Simulation summary

## VNiIrGa (I4̄m2)
r2SCAN results
elastic constant (C11): 294 GPa
elastic constant (C12): 178 GPa
elastic constant (C13): 208 GPa
elastic constant (C33): 319 GPa
elastic constant (C44): 99.9 GPa
elastic constant (C66): 125 GPa

## CaPdF6 (R-3)
r2SCAN results
mean Bader basin volume (Ca): 12.1 Å³
mean Bader basin volume (Pd): 10.3 Å³
mean Bader basin volume (F): 15.2 Å³

## CrNi₁₂Ge₃ (P4/mmm)
r2SCAN results
elastic constant (C11): 295 GPa
elastic constant (C12): 169 GPa
elastic constant (C13): 170 GPa
elastic constant (C33): 290 GPa
elastic constant (C44): 123 GPa
elastic constant (C66): 123 GPa

## Tl₂FeP₂O₆ (C2/m)
r2SCAN+U results
energy above hull: 50 meV/atom
density: 6.69 g/cm³
formation energy with spin-orbit coupling: -1.832 eV/atom

## K2Zr3Cl9 (C2/m)
r2SCAN+rVV10 results
energy of formation: -2.12 eV/atom

## RbAl(SO₄)₂ (C2/m)
r2SCAN results
volume: 13.7 Å³/atom

## Na₉Co₂O₇ (Pca2₁)
r2SCAN+U results
net moment: 0.00 μB/atom

## Y₈SiTe₃Se₃ (R3̄m)
r2SCAN+rVV10 results
plasma frequency: 2.34 eV
rms Fermi velocity: 3.56 ×10⁵ m/s
resistivity times mean free path: 35.2 ×10⁻¹⁶ Ω m²
lowest plasma frequency: 1.81 eV
highest plasma frequency: 2.57 eV
resistivity times mean free path along best axis: 29.6 ×10⁻¹⁶ Ω m²

## Rh4GaGe3 (R3)
r2SCAN results
elastic constant (C11): 240 GPa
elastic constant (C12): 113 GPa
elastic constant (C13): 95.4 GPa
elastic constant (C33): 224 GPa
elastic constant (C44): 54.1 GPa
elastic constant (C14): -13.9 GPa

## TlZnInCl₄ (P2₁/m)
r2SCAN+rVV10 results
bulk over shear modulus: 3.32
longitudinal sound speed: 2.36 km/s
transverse sound speed: 1.10 km/s
mean sound speed: 1.23 km/s
Debye temperature: 121 K
minimum lattice thermal conductivity: 0.28 W/(m K)

## YSc2In (Immm)
r2SCAN results
field gradient Vzz (In): -2.82 ×10²¹ V/m²
field gradient's asymmetry (In): 0.60
quadrupole coupling size (In): 52.6 MHz
highest NQR line (In): 8.50 MHz

## Sr₄Pd₂Al₃ (C2/m)
r2SCAN results
reflectance (450 nm): 45 %
reflectance (550 nm): 55 %
reflectance (633 nm): 64 %
reflectance (650 nm): 65 %

## BaAlNpO6 (P312)
r2SCAN shifted to the HSE06 gap results
refractive index at long wavelengths: 2.01
electronic permittivity: 4.04
refractive index at 589 nm: 2.09
birefringence at long wavelengths: 0.121
birefringence at 589 nm: 0.145
Abbe number: 15

## SrMgBe2H8 (P-3)
r2SCAN results
quadrupole coupling size (Mg): 4.41 MHz
highest NQR line (Mg): 1.32 MHz
field gradient Vzz (Be): 0.033 ×10²¹ V/m²
field gradient's asymmetry (Be): 0.00
quadrupole coupling size (Be): 0.042 MHz
highest NQR line (Be): 0.021 MHz

## RbPtPaTe₃ (Cmcm)
HSE06 results
calculated least direct gap: 0.95 eV
calculated band gap with spin-orbit coupling: 0.87 eV
calculated least direct gap with spin-orbit coupling: 0.96 eV

## V₂Ni₉Sb (P4/mmm)
r2SCAN results
mean Bader charge (V): 1.15 e
mean Bader charge (Ni): -0.28 e
mean Bader charge (Sb): 0.21 e

## Er(ClO₄)₃ (P6₃/m)
r2SCAN results
volume: 12.8 Å³/atom
measured: volume 12.81 Å³/atom (diffraction)

## Zr6RhCu5 (Cmmm)
r2SCAN results
shear modulus: 35.0 GPa
Young's modulus: 96.4 GPa
Poisson ratio: 0.38
density: 7.72 g/cm³
hydrostatic bulk modulus: 131 GPa
universal anisotropy index: 0.41

## AgGaO(SO₄) (C2/c)
r2SCAN shifted to the HSE06 gap results
refractive index at long wavelengths: 1.79
electronic permittivity: 3.20
refractive index at 589 nm: 1.81
birefringence at long wavelengths: 0.043
birefringence at 589 nm: 0.045
Abbe number: 57

## Hf4CP2N (P-3m1)
r2SCAN results
interband ε2 (3 eV): 13
interband ε2 (5 eV): 8.0

## YbNiB4 (Pbam)
r2SCAN results
electrons per atom (filled shells, Yb 5d): 2.0
band centre from the Fermi level (filled shells, Yb 5d): -5.28 eV
electrons per atom (filled shells, Yb 4f): 13.5
band centre from the Fermi level (filled shells, Yb 4f): -0.84 eV
electrons per atom (filled shells, Ni 3d): 8.6
band centre from the Fermi level (filled shells, Ni 3d): -2.91 eV

## hilgardite-type Eu₂B₅O₉Br
r2SCAN results
mean Bader charge (Eu): 1.63 e
mean Bader charge (B): 2.43 e
mean Bader charge (O): -1.63 e
mean Bader charge (Br): -0.76 e

## Pd4Au4In (I4/mmm)
r2SCAN results
states at Fermi level with spin-orbit coupling: 0.37 per eV per atom

## Rh₃Ir₄ (I4/mmm)
r2SCAN results
remark: metallic, and in good metals electrons carry most of the heat
bulk over shear modulus: 1.62
longitudinal sound speed: 5.78 km/s
transverse sound speed: 3.36 km/s
mean sound speed: 3.73 km/s
Debye temperature: 461 K
minimum lattice thermal conductivity: 1.2 W/(m K)